DFT results

crystal, space group, case, functional, remark, result, experiment
HfZrTi2Se8, Pmm2, -, GGA-PBE, "doubtful: the average over energy may be far from the value at the Fermi level itself, and can even change the other way", mean density of states in a window of roughly ±0.4 eV centred on E_F 0.337 states/eV per atom, -
MnO4V, Pmn21, +6.75% [100]/[001] shear strain, PBE+U, -, calculated band gap 0.52 eV, -
ordered Sn0.5Ge0.5S, Pmc21, -, MS2, -, electron effective mass 0.33 mₑ, -
Cd4SSe3, Pmm2, -, r²SCAN, doubtful: it includes the strain energy of another functional's geometry, formation energy per atom -0.54 eV/atom, -
CoNi3Sn8, P4/mmm, -, r²SCAN, -, mean density of states in a window of roughly ±0.4 eV centred on E_F 0.351 states/eV per atom, -
Zr3TiN2, Imma, Imm2 order, LDA, -, volume 14.6 Å³/atom, -
Sr2RuZrO6, P4/mmm, -, GGA-PBE, -, D_calc 5.679 g/cm³; average distance from each atom to its closest neighbor 2.176 angstrom; lattice parameter a 4.083 angstrom; unit cell dimension c 8.132 angstrom; average distance from the Zr site to its 6 nearest neighbors 2.058 angstrom, -
HfNbO8Zr2, P-4m2, uniaxial strain ε = +2% along [100], GGA-PBEsol, -, volume 10.9 Å³/atom, -
MgNiCl4, -, sheet, HSE, -, maximum local spin moment 1.671 Bohr magnetons, -
OZn, -, -, r2SCAN+D3(BJ), -, volume 11.7 Å³/atom, "volume 11.90 Å³/atom (293 K, diffraction)"
ordered Mg0.5Zn0.5Al2O4, F-43m, +3.6% biaxial strain parallel to (001), rigid-ion Morse (force field), -, volume 9.5 Å³/atom, -
S2SeTi3, P-6m2, uniaxial strain ε = -1% along [0001], GGA-PBEsol, doubtful, mean density of states in a window of roughly ±0.2 eV centred on E_F 0.236 states/eV per atom, -
CoO6Pr2Ti, Fm-3m, -, GGA-PBEsol, -, volume 11.0 Å³/atom, -
BN2Sc, P-4m2, -, GGA-PBE, -, electron effective mass 0.67 mₑ, -
AuBr, P42/ncm, -1% uniaxial strain along [100], LDA, -, volume 25.1 Å³/atom, unstrained AuBr (P42/ncm): volume 28.02 Å³/atom (diffraction)
AlCdGaS4, P2, -, GGA-PBE, -, lattice parameter a 5.637 angstrom; unit-cell edge length b 10.30 angstrom; unit cell dimension c 5.640 angstrom; D_calc 3.420 g/cm³; average distance from each atom to its closest neighbor 2.327 angstrom; lattice parameter β (conventional cell) 90.00 deg, -
Ge2Sc2Te5, P-3m1, -, rev-vdW-DF2, -, volume 28.5 Å³/atom, -
Ba2FeO6Ta, P4/mmm, -, HSE03, -, net magnetic moment μ 0.50 μB/atom, -
HfO2, P42/nmc, -, LDA, -, calculated E_g (direct) 4.442 eV, "HfO2 (monoclinic, P21/c): smallest direct gap 5.61 eV (powder, 300 K, diffuse reflectance)"
Se4SnZr, Imma, +2% biaxial strain parallel to (100), GGA-PBE, -, first-shell Se bond distance (max.) 2.846 angstrom; out-of-plane strain normal to (100) -1.180 %, -
Al2HfO6Sr, R32, -, mBJ, doubtful, hole effective mass (harmonic mean over directions) 1.811 mₑ, -
Al2O6SrZr, Imm2, -, GGA-PBEsol, -, D_calc 5.309 g/cm³; average distance from each atom to its closest neighbor 1.955 angstrom; lattice parameter a 5.301 angstrom; unit-cell edge length b 7.422 angstrom; unit cell dimension c 5.227 angstrom; average distance from the Sr site to its 12 nearest neighbors 2.666 angstrom, -
Nd2NiO4, Fmmm, -, MACE-MPA-0 (machine-learned potential), -, volume 13.0 Å³/atom, Nd2NiO4 (Cmce): volume 13.04 Å³/atom (diffraction)
demicheleite-(I) (BiIS), -, uniaxial strain ε = +1.5% along [010], PBE+D3(BJ), -, lattice parameter a 8.437 angstrom; unit-cell edge length b 4.220 angstrom; unit cell dimension c 10.08 angstrom; D_calc 6.807 g/cm³; average distance from each atom to its closest neighbor 2.819 angstrom; shortest I–neighbor distance in the first coordination shell 3.221 angstrom, "BiIS (Pnma): a = 8.513, b = 4.176, c = 10.262 Å (powder X-ray diffraction, on the paper's own axes); unstrained BiIS (paraelectric phase I, Pnma): density 6.75 g/cm³ (X-ray density)"
Bi2O6SiZn, R3, -, MACE-MPA-0 (machine-learned potential), without LO-TO splitting, highest Γ-point phonon frequency 681 1/cm, -
Fe3MnSi4Y4, P-4m2, -, GGA-PBEsol, -, mean density of states in a window of roughly ±0.4 eV centred on E_F 0.962 states/eV per atom; spin polarisation near the Fermi level -18.66 %; maximum local spin moment 2.000 Bohr magnetons, -
InN3ScY, I4mm, -, GGA-PBE, -, formation energy per atom -1.06 eV/atom, -
In2BSb3, Imm2, -, r²SCAN, -, volume 28.7 Å³/atom, -
ordered Hf0.5Ti0.5O2, Pnc2, +1.2% biaxial strain parallel to (001), RPBE, -, "E_strained − E_unstrained 3.246 meV atom⁻¹; average in-plane normal stress (+ tensile, − compressive) 3.862 GPa", -
alpha-HgS, -, -, PBE+D3(BJ), doubtful, electron effective mass 0.70 mₑ, "HgS (sphalerite, F-43m): electron mass 0.045 m_e"
GeH2Mg2O5, Imm2, +4.5% [010]/[001] shear strain, LDA, doubtful: the cell may not be fully relaxed, calculated E_g (direct) 3.786 eV, -
BBe2CsF2O3, R32, -, r²SCAN, -, volume 13.6 Å³/atom, "volume 13.58 Å³/atom (293 K, diffraction)"